Calculated properties

ordered Na0.6Li0.4F (R-3m), +4.5% uniaxial strain along [0001] | PBEsol | computed band gap 6.56 eV
TiSiO4 (C2), +2% biaxial strain in the (010) plane | r2SCAN | computed band gap 3.92 eV
magnesium zinc oxide MgZn5O6 (R3) | PBE | mean electron effective mass 0.19 electron masses
strontium beryllium oxide SrBeO2 (Cmcm) | PBE | formation energy -2.65 eV per atom
Fe2PtNi intermetallic (Pmmm), +4.5% biaxial strain in the (010) plane, other dimensions held | PBEsol | net magnetic moment 1.70 μB per atom
strontium titanium iron oxide Sr2TiFeO6 (P4/mmm) | PET-OMat-S (machine-learned potential) | elastic constant C44 98.37 GPa | Poisson's ratio (Hill average) 0.225 | longitudinal speed of sound in a polycrystal 7.176 km/s | transverse speed of sound in a polycrystal 4.276 km/s | elastic Debye temperature 613.6 K
sodium bismuth zirconium oxide NaBiZr2O6 (Pmm2) | PBEsol | volume 14.1 Å³ per atom
CsCl-type ZnY | MACE-MPA-0 (machine-learned potential) | bulk modulus 57 GPa [experimental value: bulk modulus 64.2 GPa (single crystal, from single-crystal elastic constants)]
ZrSiC2 (P63mc) | PBEsol | volume 13.1 Å³ per atom
AlGaPN (Pm) | MACE-MPA-0 (machine-learned potential) | bulk modulus 102 GPa
molybdenum chromium oxide MoCrO6 (Amm2), -0.75% biaxial strain in the (001) plane | r2SCAN | lattice constant a 6.794 Å | lattice constant b 5.745 Å | lattice constant c 5.778 Å | density 3.592 g/cm³ | mean distance to the nearest neighbour 1.684 Å | shortest distance from Cr to its first shell of neighbours 1.591 Å
CdCl2-type NiCl2 | vdW-DF-C09 | lowest optical phonon at the zone centre (negative if imaginary) 174.8 cm⁻¹
ordered Al0.75In0.25P (P-43m), +1% biaxial strain in the (001) plane | GFN1-xTB (tight binding) | lowest optical phonon at the zone centre (negative if imaginary) 80.04 cm⁻¹
ordered Si0.5Ge0.125Sn0.375 (P2), +2.25% shear strain between [001] and [010] | TPSS | computed band gap 0.00 eV
NaHTa2O6 (R3) | SevenNet-l3i5 (machine-learned potential) | lowest optical phonon at the zone centre (negative if imaginary) -1415 cm⁻¹
SiSn (Pmma), +0.75% biaxial strain in the (001) plane | PBE | lowest optical phonon at the zone centre (negative if imaginary) 58.33 cm⁻¹